Computed values

| Formula | Symmetry | Case | experiment | Theory | Remark | Result |
|---|---|---|---|---|---|---|
| ordered Mg0.25Zn0.75Se | I-42m, no. 121 | - | - | an optimally tuned hybrid (PBE-based, with a spin-orbit correction) | - | calculated excess of the least direct gap over the band gap, by the optimally tuned hybrid 0.00 eV |
| intermetallic Ca2Ag5(100) slab | Ibam, no. 72 | - | - | r2SCAN | - | surface energy 0.8 J/m² |
| intermetallic Pr3Rh2Sn7 | Cmmm, no. 65 | - | - | r2SCAN | - | shear modulus 34 GPa; Young's modulus 90 GPa |
| Ca2P2Se6 | P21/c, no. 14 | - | volume 24.90 Å³/atom (diffraction) | r2SCAN | - | volume 25 Å³ per atom |
| scandium carbide (Sc5C) | R-3m, no. 166 | - | - | r2SCAN | - | density 3.02 g/cm³; energy above competing phases 38 meV/atom; cohesive energy 4.88 eV/atom; states at Fermi level 0.72 per eV per atom |
| Sn3(PO4)2 | P21/c | - | - | r2SCAN | - | magnetic moment 0.0 μB per atom |
| PdAsSe | P213, no. 198 | - | PdAsSe (kalungaite, Pa-3): density 7.59 g/cm³ (calculated from X-ray cell, natural mineral) | r2SCAN | - | density 7.46 g/cm³; energy above competing phases -49 meV/atom; cohesive energy 3.55 eV/atom; states at Fermi level 0.52 per eV per atom |
| intermetallic Ta6Nb5Rh(123) slab | Immm, no. 71 | - | - | PBEsol | - | work function 4.6 eV |
| ZnSr2SbP | P-6m2, no. 187 | - | - | r2SCAN | - | formation energy -0.8 eV per atom |
| intermetallic Ta2Ni9Cu | P4/mmm, no. 123 | - | - | r2SCAN | - | width of the hyperbolic range of photon energy 0.00 eV; chroma C* 1; lightness L* 83; redness a* 1; yellowness b* 0.0; least plasma energy over polarisations 2.08 eV |
| Cu5Bi2B4O14 | P-1, no. 2 | - | - | r2SCAN+U | - | free path beyond which half of the heat is carried at 300 K by the Boltzmann equation in r2SCAN+U 17.8 nm; share of the heat-carrying phonons' scattering that is by four-phonon collisions at 300 K by the Boltzmann equation in r2SCAN+U 29.7 % |
| CdBr | C2/m | - | - | HSE06 | - | volume 37 Å³ per atom |
| rubidium iron titanium oxide (RbFeTi3O8) | Cm, no. 8 | - | - | r2SCAN+U | - | largest atomic moment 3.97 μB; magnetisation 0.00 T; lead of parallel spins over the best other order -3 meV per magnetic atom |
| intermetallic ZrNb2Al4 | I4/mmm, no. 139 | - | - | r2SCAN | - | density 5.21 g/cm³; energy above competing phases 22 meV/atom; cohesive energy 5.17 eV/atom; states at Fermi level 0.20 per eV per atom |
| intermetallic YZrFe4(100) slab | F-43m, no. 216 | - | - | r2SCAN | - | surface energy 2.1 J/m² |
| Ga4AsP3 | P-43m | (331) surface | - | r2SCAN | may be polar | surface energy 1.1 J/m² |
| CaO | P63/mmc | - | CaO (lime, Fm-3m): bulk modulus 111 GPa (298 K, isothermal) | r2SCAN+rVV10 | - | bulk modulus 96 GPa |
| intermetallic ScCuGa5 | P4/mmm, no. 123 | - | - | r2SCAN | - | shear modulus 31 GPa; Young's modulus 82 GPa |
| chalcopyrite InLiSe2 | - | - | - | an independent-particle absorption spectrum (r2SCAN, shifted to HSE06's gap) | - | limiting solar efficiency of a film 50 nm thick 4.1 %; calculated height of the onset of absorption above the band gap 0.07 eV |
| intermetallic Mg2Ni2Sn | Immm, no. 71 | - | - | r2SCAN+rVV10 | - | volume 16 Å³ per atom |
| Mn2CrI4Br2 | C2/m | - | - | HSE06 | - | calculated band gap 2.4 eV |
| barium titanium oxide (BaTi2O5) | C2, no. 5 | - | volume 12.70 Å³/atom (293 K, diffraction) | r2SCAN+rVV10 | - | volume 13 Å³ per atom |
| zinc beryllium oxide (Zn3BeO4) | I-42m, no. 121 | - | - | r2SCAN, for one domain at 0 K | - | size of the longitudinal piezoelectric coefficient d along c 0.0 pC/N |
| rock salt TiN | Fm-3m, no. 225 | - | band gap 0 eV (rock-salt (B1), a metal, no gap) | r2SCAN+DMFT at 600 K with no U on the anions | - | weight of the conductivity under 0.5 eV by DMFT, as a share of the bands' 89 %; daylight transmittance of a 10 nm film by DMFT 70.9 %; solar absorptance of a metal's flat surface by DMFT 25 %; absorption coefficient at 633 nm by DMFT 57.3 per μm; reflectance at 633 nm by DMFT 82 %; paramagnet's gap in DMFT's optics 0.0 eV |